DFT results

Crystal; Space group; Case; Theory; Remark; Result; experiment
BaSe3; Cmcm; -; r2SCAN; -; average volume per atom 34.3 Å³ per atom; BaSe3 (P-421m): volume = 28.15 Å³/atom (diffraction)
Sr2Pt2InSn3; Cm; -; r2SCAN; -; calculated VBM–CBM gap 0.00 eV; -
Ti6Al2C (111); Fm-3m; film thickness 14.1 Å; BEEF-vdW; doubtful; WF 4.45 eV; -
MoAl5; P6322; Nb(Al) defect (site 2 of 3), substituted fraction x = 1/40; PBEsol; -; electronic density of states near the Fermi level (within about 0.4 eV) 0.255 states/eV per atom; -
FePd2Cu; I4/mmm; (100) surface, 7.8 Å film; TASK; -; net magnetization 1.04 μ_B/atom; -
La6IrCoPt2; R3; neutral Pt interstitial, 30-atom cell; SG4; -; electronic density of states near the Fermi level (within about 0.4 eV) 0.757 states/eV per atom; -
Nb2W2Mo3 (100); C2/m; film thickness 14.9 Å; vdW-DF-cx; -; WF 3.59 eV; -
UCuC2 (100); P4/nmm; film thickness 3.5 Å; PBEsol+SOC; -; "electronic density of states near the Fermi level (within about 0.2 eV) 1.496 states/eV per atom; largest single-site spin moment (m_max) 1.067 Bohr magnetons; highest atom-resolved orbital moment mL in absolute value 1.172 Bohr magnetons"; -
Sc3Pd2Zn3; P-62m; Zn(i)⁰ defect, 24-atom host supercell, chemical potentials taken from the elemental phases; PET-OMat-S (machine-learned potential); -; formation enthalpy -0.51 eV; -
SrO2 (100); Cmcm; film thickness 7.7 Å; HSE06; -; conduction band minimum below the vacuum level 1.20 eV; -
PbSnS2; R3m; -; HSE06; -; "calculated largest Eg near the Fermi energy 0.786 eV; calculated electronic gap between occupied and empty levels 0.786 eV"; PbSnS2 (Pnma): optical gap = 1.05 eV
Co2Ni7 (11-20); P-31m; film thickness 6.4 Å; HSE06; doubtful: the run may have ended in a false, metastable or unconverged electronic or spin state; net magnetization 1.11 μ_B/atom; -